{"compound": "In2S3", "space_group": "I41md", "method": "AM05", "volume [Å³ per atom]": 31.0, "observed": "In2S3 (R-3c): volume 21.83 Å³/atom (diffraction)"}
{"compound": "Au1 Zr3", "space_group": "P4/mmm", "method": "MS2", "volume [Å³ per atom]": 21.2, "observed": "Au1 Zr3 (Pm-3n): volume 20.64 Å³/atom (diffraction)"}
{"compound": "Co1 La1", "space_group": "R-3m", "method": "MS-PBEl", "volume [Å³ per atom]": 25.5}
{"compound": "Cd1 Te3 Zn2", "space_group": "Cmc21", "method": "vdW-DF3-opt1", "volume [Å³ per atom]": 30.2}
{"compound": "Mo5 Ta1", "space_group": "P4/mmm", "method": "PBEsol", "volume [Å³ per atom]": 15.7}
{"compound": "L12 Ni3Ge", "space_group": "Pm-3m", "system": "-1.5% biaxial strain in the (111) plane", "method": "LDA", "volume [Å³ per atom]": 10.4}
{"compound": "ordered Si0.75Sn0.25", "space_group": "I4/mmm", "method": "PBEsol", "volume [Å³ per atom]": 17.6}
{"compound": "Al1 C1 O1 Sc1", "space_group": "P63mc", "method": "MACE-MPA-0 (machine-learned potential)", "volume [Å³ per atom]": 11.7, "observed": "Al1 C1 O1 Sc1 (R-3m): volume 11.55 Å³/atom (293 K, diffraction)"}
{"compound": "CuAgCoBr4", "space_group": "I-4", "method": "CHGNet 0.3.0 (machine-learned potential)", "volume [Å³ per atom]": 28.8}
{"compound": "Mg1 Pb1 Se4 Sn1 Zn1", "space_group": "P2/m", "method": "PBEsol", "volume [Å³ per atom]": 23.3}
{"compound": "Ag1 As1 Ca1 S4", "space_group": "I-4", "method": "MACE-MPA-0 (machine-learned potential)", "volume [Å³ per atom]": 26.2}
{"compound": "NbRhPtAg", "space_group": "I-4m2", "method": "HSE06", "volume [Å³ per atom]": 15.5}